* rock-salt PbTe in Fm-3m, on the r2SCAN+rVV10 structure: r2SCAN+rVV10 with independent particles and HSE06's gap, where absorption reaches 1 per μm calculated E_g (optical) 1.37 eV [observed: band gap 0.29 eV (powder, diffuse reflectance)]
* TaCl₃ in No. 12: revPBE (remark: it relaxed far from the starting structure) site-resolved spin magnetic moment of Ta 0.00 Bohr magnetons